[GGA-PBE] Ag9InSnSb (P4mm), +0.8% uniaxial strain along [110]: mean transverse strain ε_trans = -0.273 %
[PBE+U] Ni3Zn3CrO8 (C2/m): net magnetization = 0.00 μB/atom
[HSE06@PBE] YIn2AlO6 (R3), +1.6% uniaxial strain along [0001]: calculated E_g^dir = 3.909 eV
[SevenNet-l3i5 (machine-learned potential)] Mn6SnGe (P4/mmm), +0.5% uniaxial strain along [100] (remark: not the ground state): E(ε) − E(0) = 0.154 meV atom⁻¹, uniaxial normal stress (compression negative) = 0.720 GPa
[GGA-PBEsol] Ba2SnPbO6 (P4/mmm) (remark: without LO-TO splitting): highest Γ-point phonon frequency = 642 cm^-1
[MACE-MPA-0+D3(BJ) (machine-learned potential)] ordered In0.125Al0.875N (P3m1), +2% biaxial strain in the (10-10) plane: volume = 11.3 Å³/atom
[r²SCAN] C15 CaPt2: calculated bandgap = 0.00 eV
[PBE+D3(BJ)] ordered InSe0.75S0.25 (P3m1): CBM effective mass = 0.09 m₀
[PET-MAD-S 1.6 (machine-learned potential)] Y5Si3H (P6_3/mcm): formation enthalpy = -0.81 eV/atom
[GFN1-xTB (tight binding)] ordered In0.75Al0.25P (R3m), +1% biaxial strain in the (0001) plane: volume = 25.4 Å³/atom
[PET-OMat-S (machine-learned potential)] GeSi2C2Sn (P3m1): formation enthalpy = 0.38 eV/atom
[GGA-PBE] ordered Ba0.5Sr0.5HfO3 (P4/nbm): formation enthalpy = -3.32 eV/atom
[PW91] SrAl2HfO6 (Imm2): CBM effective mass = 1.18 m₀
[PBE+D3(BJ)] NaSbTe2 (R-3m), +2.4% uniaxial strain along [0001]: CBM effective mass = 0.13 m₀
[MACE-MPA-0 (machine-learned potential)] NbWCo6 (P-6m2): compression modulus = 249 GPa
[MS2] CuAlS2 (P6_3/mmc): calculated bandgap = 1.69 eV [experimental value: CuAlS2 (I-42d): band gap = 3.55 eV (as the free exciton's energy, at 10 or 77 K, by photoluminescence, on a single crystal)]
[GGA-PBEsol] BaAl4Si3 (P4/mmm), on the lattice of BaMg4Si3: N(E) within ~0.2 eV of E_F = 0.363 states/eV per atom
[GGA-PBE] bcc Au: density of states at the Fermi level = 0.300 states/eV per atom, average band velocity magnitude at E_F = 13.75 10⁵ m/s, elastic stiffness constant C11 = 132.1 GPa, elastic stiffness constant C12 = 141.6 GPa, elastic stiffness constant C44 = 55.33 GPa
[SCC-DFTB (tight binding)] Ag: compression modulus = 106 GPa [experimental value: bulk modulus = 105 GPa (adiabatic)]
[r²SCAN] hexagonal WC (P-6m2), -4.5% biaxial strain in the (0001) plane, other dimensions held: N(E) within ~0.2 eV of E_F = 0.137 states/eV per atom
[GGA-PBEsol] Hf2CTa (Imm2): formation enthalpy = -0.14 eV/atom
[PET-OMat-S+D3(BJ) (machine-learned potential)] ordered Cd0.2Hg0.8Te (I-4m2), +0.75% biaxial strain in the (100) plane: E(ε) − E(0) = 0.814 meV atom⁻¹, average in-plane stress (tensile positive) = 0.487 GPa
[GGA-PBEsol] Ga3Al2P4As (Cm), +3% uniaxial strain along [001], other dimensions held: directionally averaged hole effective mass (harmonic mean) = 0.240 m₀, E(ε) − E(0) = 8.981 meV atom⁻¹, uniaxial normal stress (compression negative) = 4.665 GPa
[GGA-PBEsol] NiPdGe2 (Pmn2_1), -4.5% biaxial strain in the (001) plane: volume = 14.1 Å³/atom
[RPBE] LuAlSe3 (C2/m) (remark: doubtful: it includes the strain energy of another functional's geometry): formation enthalpy = -1.22 eV/atom
[GGA-PBEsol] PdSe2 (Pa-3), -1.6% uniaxial strain along [110]: D_calc = 7.568 g/cm^3, mean nearest-neighbour (NN) spacing = 2.489 Å, distance from palladium to the closest atom in its first coordination shell = 2.548 Å, first-shell Pd bond distance (max.) = 2.585 Å, mean transverse strain ε_trans = 0.624 % [experimental value: unstrained PdSe2 (distorted pyrite-type orthorhombic, Pbca): density = 6.77 g/cm³]
[PBE+U] Na2Li4Cr2O7 (C2): net magnetization = 0.27 μB/atom
[MACE-MPA-0 (machine-learned potential)] ordered Nb0.5Ta0.5C (P4/mmm): volume = 11.3 Å³/atom
[r²SCAN] ZrSiS (P4/nmm), +1.6% biaxial strain in the (110) plane: volume = 17.5 Å³/atom [experimental value: unstrained ZrSiS (P4/nmm): volume = 16.86 Å³/atom (diffraction)]
[GW (G₀W₀@LDA)] YNbO4 (Cmmm): calculated E_g^dir = 3.884 eV [experimental value: YNbO4 (monoclinic fergusonite, C2/c): band gap = 4.55 eV (powder, UV-vis diffuse reflectance)]
[MACE-MPA-0 (machine-learned potential)] AgLi7O4 (R-3m): elastic stiffness constant C11 = 77.80 GPa, elastic stiffness constant C12 = 42.28 GPa, elastic stiffness constant C13 = 21.70 GPa, elastic stiffness constant C33 = 77.39 GPa, elastic stiffness constant C44 = 7.66 GPa
[rev-vdW-DF2] BN (P-6m2): elastic stiffness constant C33 = 36.11 GPa, elastic stiffness constant C44 = 6.21 GPa, Voigt-Reuss-Hill Poisson ratio ν_VRH = 0.220 [experimental value: BN (cubic, F-43m): Poisson's ratio = 0.15]